A (001) slab of triclinic CuCo2As2O8 in No. 2 (film 18.7 angstroms in thickness) was studied in HISS, where its total magnetic moment per atom equals 0.54 μB per atom. Within r²SCAN, a (11-20) thin film of SrLaZn2Si2 (slab thickness of about 8 Å, indexed in the ordered cell, La atoms nearest the surface replaced with Ce) is found to have a total magnetic moment per atom of 0.22 μB per atom. A (10-10) thin film of Cu5Al (~8 Å slab cut parallel to {11-20} of the hexagonal parent structure, with Co occupying the outermost Cu sites) was studied in PBEsol, where its total magnetic moment per atom equals 0.49 μB per atom. A (100) slab of tetragonal Ba2TbNbO6 in No. 87 (film 8.9 angstroms in thickness) was studied in HSE06, where its total magnetic moment per atom equals 0.60 μB per atom. monoclinic MnV2S6 in No. 12 was studied in HSE06+D3(BJ) (remark: doubtful), where its total magnetic moment per atom equals 0.06 μB per atom. Within MS1, monoclinic PdPtNi3 in No. 6 is found to have a total magnetic moment per atom of 0.68 μB per atom. A (11-20) thin film of IrCo2Ni (~8 Å thick, outermost Co replaced by Ru) was studied in PBEsol, where its total magnetic moment per atom equals 0.94 μB per atom. Within LDA, a free-standing 2D crystal of CrCl3 is found to have a total magnetic moment per atom of 0.75 μB per atom. Within optB88-vdW, orthorhombic Co2Ru4Ge2Si in No. 38 is found to have a total magnetic moment per atom of 0.48 μB per atom. Within HSE06, cubic MgCr5Te8 in No. 216 is found to have a total magnetic moment per atom of 1.14 μB per atom. Within r²SCAN, a (100) slab of tetragonal MnFeSn4 in No. 97 (film 12.9 angstroms in thickness) is found to have a total magnetic moment per atom of 0.85 μB per atom. Within r²SCAN, tetragonal TmPd2Si2 in No. 139 is found to have a total magnetic moment per atom of 0.31 μB per atom. Within PBEsol, a (11-20) slab of hexagonal CoCu2 in No. 187 (film 6.2 angstroms in thickness) is found to have a total magnetic moment per atom of 0.56 μB per atom. A (111) slab of cubic CmPd3 in No. 221 (film 7.1 angstroms in thickness) was studied in r²SCAN (remark: not the ground state), where its total magnetic moment per atom equals 1.80 μB per atom. A (10-10) thin film of CoPd (parent-cubic {211} orientation, thickness of about 9 Å, with replacement of the outermost palladium by copper) was studied in HSE06, where its total magnetic moment per atom equals 1.13 μB per atom. Within LDA, BaSrIrBiO6 in P1 is found to have a total magnetic moment per atom of 0.13 μB per atom. A (11-20) slab of rosiaite-type MnSb2O6 (film 5.2 angstroms in thickness) was studied in LDA+U (remark: doubtful: the cell's symmetry or starting geometry may have kept it from a lower structure), where its total magnetic moment per atom equals 0.33 μB per atom. Within PBEsol, a (10-10) slab of rhombohedral PdNiCu2 in No. 166 (film 4.5 angstroms in thickness) is found to have a total magnetic moment per atom of 0.12 μB per atom. Within r2SCAN+rVV10, TaFeTe2 in P3m1 is found to have a total magnetic moment per atom of 0.24 μB per atom. Within HSE06+D3(BJ), monoclinic TiNbI6 in No. 12 is found to have a total magnetic moment per atom of 0.12 μB per atom. Within vdW-DF2, a (100) slab of LuVO3 perovskite (film 11.1 angstroms in thickness) is found to have a total magnetic moment per atom of 0.40 μB per atom. Within PBEsol, tetragonal GdTe2 in No. 129 is found to have a total magnetic moment per atom of 2.31 μB per atom. Within WC, a (001) thin film of Fe4Co3 (parent-cubic {100} orientation, thickness of about 10 Å, with replacement of the outermost iron by ruthenium) is found to have a total magnetic moment per atom of 1.84 μB per atom. In the lab, USbSe (P4/nmm) shows a saturation moment per atom of 0.56 μB (5 K, spontaneous moment from easy-axis magnetisation). Within HSEsol, tetragonal USbSe in No. 129 is found to have a total magnetic moment per atom of 0.97 μB per atom. cubic MgCr5Se8 in No. 216 was studied in TPSS, where its total magnetic moment per atom equals 1.14 μB per atom. A (010) thin film of Cs4RuO4 (slab thickness of about 13 Å, indexed in the ordered cell, O atoms nearest the surface replaced with S) was studied in AM05 (remark: doubtful: the cells may differ in a second way, such as a distortion that only some of them made, so their differences needn't come from the stated change), where its total magnetic moment per atom equals 0.13 μB per atom. Within r²SCAN, Fe2Ni5 in C2/m is found to have a total magnetic moment per atom of 1.30 μB per atom. rhombohedral Mn6SiGe3 in No. 160 was studied in PBEsol, where its total magnetic moment per atom equals 0.60 μB per atom. Within PBEsol, a (10-10) slab of hexagonal ZrFeSb in No. 186 (film 11.2 angstroms in thickness) is found to have a total magnetic moment per atom of 0.42 μB per atom. Within PBEsol, a (101) slab of tetragonal Ti4NbGa3 in No. 140 (film 9.0 angstroms in thickness) is found to have a total magnetic moment per atom of 0.13 μB per atom. Within PBEsol, a (100) slab of monoclinic Fe8Al2Si in No. 12 (film 10.0 angstroms in thickness) is found to have a total magnetic moment per atom of 1.47 μB per atom. orthorhombic LiGdO2 in No. 62 was studied in HSEsol, where its total magnetic moment per atom equals 1.75 μB per atom.